[DFT (PBEsol)] orthorhombic HfSn₃O₈ (space group No. 21), ε_biax = -0.75% in the (001) plane: calculated band gap = 2.47 eV
[PET-OMat-S (machine-learned potential)] cubic Cs₂TlInF₆ (space group No. 225): volume = 22.3 Å³ per atom
[DFT (PBEsol)] tetragonal LaCuOS (space group No. 129), ε_biax = +2% in the (001) plane: calculated band gap = 1.51 eV [experimental value: unstrained LaCuOS (ZrCuSiAs type, P4/nmm): band gap 3.1 eV]
[DFT (PBEsol)] diopside (CaMgSi2O6) (space group C2/c), -2% biaxial strain in the (001) plane: calculated band gap = 5.20 eV
[EAM (force field)] tetragonal MoAl₃ (space group No. 139) (remark: doubtful: it relaxed to a cell whose proportions differ from the given one's by over 8%): volume = 17.0 Å³ per atom [experimental value: MoAl3 (Cm): volume 15.11 Å³/atom (diffraction)]
[DFT (r2SCAN)] orthorhombic Ag₂GeO₃ (space group No. 59): lowest optical phonon at the zone centre (negative if imaginary) = 40.17 cm⁻¹
[PBE+D3(BJ)] rhombohedral LiInPI (space group No. 160): volume = 24.1 Å³ per atom
[rigid-ion Morse (force field)] monoclinic ZnSiO₃ (space group No. 12), uniaxially strained by +3% along [010] (remark: doubtful: it relaxed to a cell whose proportions differ from the given one's by over 8%): energy relative to the unstrained cell = 5.400 meV/atom, uniaxial stress, positive in tension = 5.174 GPa
[DFT (PBE)] orthorhombic InAlO₃ (space group No. 74), +2% (010) biaxial strain, out-of-plane dimension fixed: mean distance to the nearest neighbour = 1.989 Å, shortest distance from O to its first shell of neighbours = 1.945 Å, longest distance from O to its first shell of neighbours = 2.095 Å
[DFT (PBEsol)] hexagonal CuSe, pressurized to 6 GPa: change in volume = -6.417 %
[DFT (PBE)] tetragonal BaSnHf₂O₆ (space group No. 123): volume = 14.5 Å³ per atom
[optB88-vdW] monoclinic MgCd₂ZnS₄ (space group No. 8), at the lattice parameters of MgCd₂ZnSe₄: mean electron mass = 0.14 electron masses
[hybrid DFT (HSE06)] orthorhombic Ba₂TiSnO₆ (space group No. 38), uniaxially strained by +2.4% along [100]: calculated smallest direct gap = 3.958 eV
[DFT (PBE)] trigonal Pb₂SbBr (space group No. 156), ε_biax = +0.75% in the (0001) plane: volume = 39.7 Å³ per atom
[DFT (r2SCAN)] D023 ZrAl3 (space group I4/mmm), at 7.5 GPa: density of states within about 0.2 eV of the Fermi level = 0.246 states/eV per atom, melting point = 2247 K [experimental value: ZrAl3 (D0_23, I4/mmm) at ambient pressure: melting point 1577 °C, or 1850 K (congruent)]
[PET-OMat-S (machine-learned potential)] cubic HgAg₆Cl₈ (space group No. 225): lowest optical phonon at the zone centre (negative if imaginary) = 26.55 cm⁻¹
[DFT-LDA] BaSrZr2O6 (space group Pmm2): energy of formation = -3.86 eV per atom
[MS2] Ca2MgHgN2I2 (space group Cmm2) (remark: doubtful): hole mass (harmonic mean over directions) = 1.709 m_e
[revPBE] Pb2ZrSnO6 (space group P4mm) (remark: doubtful): hole mass (harmonic mean over directions) = 0.774 m_e
[DFT (r2SCAN)] trigonal InGa₂BAs₄ (space group No. 156): volume = 21.8 Å³ per atom
[DFT (PBEsol)] Ca3AsPO8 (space group R3m): volume = 12.0 Å³ per atom
[revPBE] monoclinic ordered PtS₁.₂₅Se₀.₇₅ (space group No. 8) (remark: doubtful: it includes the strain energy of another functional's geometry): energy of formation = -0.26 eV per atom
[DFT (PBEsol)] Ta2O5 (space group Pbam), -2% biaxial strain in the (001) plane (remark: without LO-TO splitting): top optical phonon = 1025 cm⁻¹
[DFT-LDA] MnPtAs (space group F-43m): density of states within about 0.2 eV of the Fermi level = 0.282 states/eV per atom, mean Fermi velocity = 6.096 10⁵ m/s, spin polarisation near the Fermi level = 83.98 %, largest spin moment on one atom = 3.663 μB